DFT results

SG4 predicts that AgZn<sub>2</sub>GaSe<sub>4</sub> in Pm has a volume per atom of 23.5 Å^3/atom.
CHGNet 0.3.0 (machine-learned potential) gives Cs<sub>4</sub>CrGeBr<sub>12</sub> in R-3m (uniaxial strain ε = -1.5% along [0001]) a volume per atom of 36.1 Å^3/atom.
r²SCAN predicts that Ca<sub>3</sub>PdGa<sub>3</sub>Sn<sub>2</sub> in P-62m has a volume per atom of 22.8 Å^3/atom.
PBEsol+D3(BJ) gives Se in R-3m (at 8 GPa) a volume per atom of 19.4 Å^3/atom. Experiment gives Se (P21/c) at ambient pressure a volume of 30.28 Å³/atom (diffraction).